LDA predicts that Ni₄Pt₂FeCo [Pmmm] (+1.6% biaxial (001) strain at constant perpendicular cell length) has a calculated E_gap of 0.00 eV.

HSE06@PBE gives willemite-II Si₃N₄ a calculated E_gap of 5.50 eV. As measured, Si3N4 (amorphous) has a band gap of 5.0 eV (stoichiometric).

revPBE gives Co₂HfSi₂ [I4/mmm] a calculated E_gap of 0.00 eV.

GW (G0W0 from PBE) predicts that BeZnSeTe [Pmm2] has a calculated E_gap of 2.31 eV.

PBE gives PbCdAg₂ [Fm3̄m] (keeping the Li₂CdPb lattice) a calculated E_gap of 0.00 eV.

HSEsol predicts that Ga₂In₂SSe₃ [P3m1] has a calculated E_gap of 1.29 eV.

HSE06 gives MoHfS₂Te₂ [P3m1] a calculated E_gap of 0.00 eV.

LDA predicts that tetragonal BaO₂ has a calculated E_gap of 1.87 eV.

MS2 predicts that ZrPbO₃ [P4mm] has a calculated E_gap of 2.18 eV.

PBEsol predicts that SnAu₄Mg [F4̄3m] has a calculated E_gap of 0.00 eV.

PBEsol predicts that CdS [P3m1] (-1.5% isotropic strain within the (0001) plane) has a calculated E_gap of 1.00 eV. As measured, unstrained CdS (P63mc) has a band gap of 2.42 eV (bulk).

rev-vdW-DF2 gives Ga₂TeSe [P3m1] a calculated E_gap of 0.29 eV. Experiment gives GaTe0.5Se0.5 (alloy, monoclinic, C2/m) a band gap of 1.8 eV (nanostructure, photoluminescence).